Calculated properties

Q: What does SevenNet-l3i5 (machine-learned potential) give for AlGa$_{2}$ScO$_{6}$ (space group R3) (R3-type order, 23% pairs of dissimilar atoms)?
A: The volume per atom is 10.2 A^3/atom.

Q: What does DFT-PBE give for LaGaSc2O6 (space group R3) (-2.4% biaxial strain in the (10-10) plane)?
A: The volume per atom is 12.0 A^3/atom.

Q: What does r2SCAN+D3(BJ) give for Sc$_{3}$InN$_{4}$ (space group P$\bar{6}$m2)?
A: The volume per atom is 13.6 A^3/atom.

Task: estimate the MACE-MPA-0 (machine-learned potential) result for SnHfS$_{4}$ (space group Cmmm) ((001) plane strained biaxially by +1.5%).
Answer: E$_{strained}$ − E$_{unstrained}$ 3.115 meV per atom and avg. in-plane stress (+ = tension) 1.419 GPa

Task: estimate the SevenNet-0+D3(BJ) (machine-learned potential) result for Al$_{4}$Sb$_{3}$Bi (space group P$\bar{4}$m2).
Answer: polycrystalline shear modulus in the Voigt-Reuss-Hill approximation 16.40 GPa, modulus of elasticity (Hill average) 44.59 GPa, elastic tensor component C$_{11}$ 76.11 GPa, elastic tensor component C$_{12}$ 37.29 GPa, elastic tensor component C$_{13}$ 44.55 GPa and elastic tensor component C$_{33}$ 70.28 GPa

Task: estimate the optB88-vdW result for GaN (space group P$\bar{6}$m2).
Answer: volume per atom 13.8 A^3/atom
When GaN (P63mc) is measured, the volume is 11.52 Å³/atom (diffraction).

Q: What does r2SCAN+rVV10 give for PbGeO$_{2}$ (space group P4mm)?
A: The calculated E$_{g}$ (direct) is 2.269 eV.

Task: estimate the DFT-r2SCAN result for VTaNb2N4 (space group P3m1) (P3m1 order with 9% unlike pairs).
Answer: length of lattice vector a 2.907 angstrom, lattice parameter c 11.28 angstrom, mass density 9.525 g/cm3 and average nearest-neighbor distance ⟨d$_{NN}$⟩ 2.179 angstrom

Task: estimate the DFT-PBEsol result for Nb$_{6}$As$_{5}$P (space group C2) (remark: without LO-TO splitting).
Answer: top zone-centre optical mode 365 cm⁻¹

Task: estimate the PET-MAD-S 1.6 (machine-learned potential) result for MoTiNa$_{2}$O$_{6}$ (space group P4/mmm) (remark: without LO-TO splitting).
Answer: top zone-centre optical mode 848 cm⁻¹

Q: What does PET-MAD-S 1.6 (machine-learned potential) give for WNb$_{3}$O$_{8}$ (space group P2/m) (-3% strain applied along the [010] axis)?
A: The volume per atom is 11.4 A^3/atom.

Q: What does PET-MAD-S 1.6 (machine-learned potential) give for Pd$_{5}$La (space group P6/mmm)?
A: The volume per atom is 18.5 A^3/atom.
When it is measured, the volume is 17.97 Å³/atom (diffraction).

Q: What does DFT-r2SCAN give for WVTiGe$_{6}$ (space group P2) (+1.2% strain applied along the [010] axis)?
A: The D(E) averaged from about 0.2 eV below to about 0.2 eV above E$_{F}$ is 0.445 states/eV per atom.

Q: What does DFT (LDA) give for Cr2S3 (space group R-3) (on the lattice of Cr2Se3)?
A: The net magnetization is 0.00 Bohr magnetons per atom.

Task: estimate the DFT-r2SCAN result for MnCo2TiF10 (space group P21/c).
Answer: net magnetization 0.07 Bohr magnetons per atom

Task: estimate the DFT-PBE result for Ge$_{2}$SiN$_{4}$ (space group R3m) (under biaxial strain of +1.5% in the (0001) plane, other dimensions fixed) (remark: doubtful).
Answer: E$_{strained}$ − E$_{unstrained}$ 8.154 meV per atom

Task: estimate the DFT-PBE result for NbW$_{2}$CN$_{2}$ (space group P3m1).
Answer: volume per atom 10.7 A^3/atom

Q: What does optB88-vdW give for InScN$_{2}$ (space group R$\bar{3}$m) (-3% strain applied along the [0001] axis)?
A: The lowest zone-center optical phonon frequency (negative if imaginary) is 144.0 cm⁻¹.

Task: estimate the rigid-ion Morse (force field) result for ZrSiO$_{4}$ (space group P2$_{1}$2$_{1}$2).
Answer: volume per atom 10.5 A^3/atom
When ZrSiO4 (I41/amd) is measured, the volume is 10.86 Å³/atom (diffraction).

Q: What does DFT-PBEsol give for ReMoSe$_{2}$Te$_{2}$ (space group P3m1)?
A: The D(E) averaged from about 0.2 eV below to about 0.2 eV above E$_{F}$ is 0.621 states/eV per atom.

Task: estimate the DFT-PBE result for Cd$_{2}$SnSeTe$_{2}$ (space group Imm2).
Answer: mass density 6.633 g/cm3, average nearest-neighbor distance ⟨d$_{NN}$⟩ 2.952 angstrom, length of lattice vector a 4.325 angstrom, b-axis lattice constant 12.94 angstrom, lattice parameter c 6.063 angstrom and mean bond length between the Cd site and its 6 nearest neighbours 3.029 angstrom

Q: What does LDA (VWN) give for AuCoNbY (space group Amm2) (at 6 GPa) (remark: doubtful: the average over energy may be far from the value at the Fermi level itself, and can even change the other way)?
A: The D(E) averaged from about 0.2 eV below to about 0.2 eV above E$_{F}$ is 0.537 states/eV per atom.

Task: estimate the DFT (LDA) result for GaInCu$_{2}$Se$_{4}$ (space group I$\bar{4}$) (under biaxial strain of +2% in the (001) plane, other dimensions fixed).
Answer: E$_{strained}$ − E$_{unstrained}$ 8.185 meV per atom and avg. in-plane stress (+ = tension) 2.758 GPa

Task: estimate the DFT-PBEsol result for MnFe6Pt2Pd (space group P4mm).
Answer: mass density 11.96 g/cm3, average nearest-neighbor distance ⟨d$_{NN}$⟩ 2.522 angstrom, length of lattice vector a 2.706 angstrom, lattice parameter c 16.81 angstrom and mean bond length between the Pd site and its 12 nearest neighbours 2.664 angstrom

Task: estimate the WC result for GeGaSb$_{3}$Te$_{7}$ (space group P3m1).
Answer: D(E) averaged from about 0.4 eV below to about 0.4 eV above E$_{F}$ 0.284 states/eV per atom

Task: estimate the MACE-MPA-0 (machine-learned potential) result for AgLi6BiO6 (space group R-3m).
Answer: volume per atom 11.0 A^3/atom

Task: estimate the DFT-PBEsol result for SiGe (space group P$\bar{3}$m1) (-4.5% strain along [0001], no Poisson relaxation).
Answer: E$_{strained}$ − E$_{unstrained}$ 26.21 meV per atom and uniaxial stress (tension positive) -8.831 GPa

Task: estimate the r2SCAN+D3(BJ) result for Na$_{2}$HCl (space group R$\bar{3}$m) (remark: doubtful: it includes the strain energy of another functional's geometry).
Answer: formation energy -1.19 eV atom⁻¹

Task: estimate the DFT-PBEsol result for ZrSi$_{2}$N$_{4}$ (space group P2$_{1}$/m) (remark: doubtful).
Answer: conduction-band effective mass 1.57 mₑ

Q: What does DFT (LDA) give for Zn$_{2}$SrSb$_{2}$ (space group P$\bar{3}$m1) (remark: doubtful)?
A: The D(E) averaged from about 0.2 eV below to about 0.2 eV above E$_{F}$ is 0.046 states/eV per atom.

Task: estimate the DFT (LDA) result for Co (space group Fm$\bar{3}$m).
Answer: net magnetization 1.57 Bohr magnetons per atom
Experiment gives Co (Fm-3m) a saturation moment per atom of 1.7 μB (fcc, approximate value).

Task: estimate the WC result for MgZnSeTe (space group Pmm2) (+1% biaxial strain in the (001) plane) (remark: without LO-TO splitting).
Answer: top zone-centre optical mode 275 cm⁻¹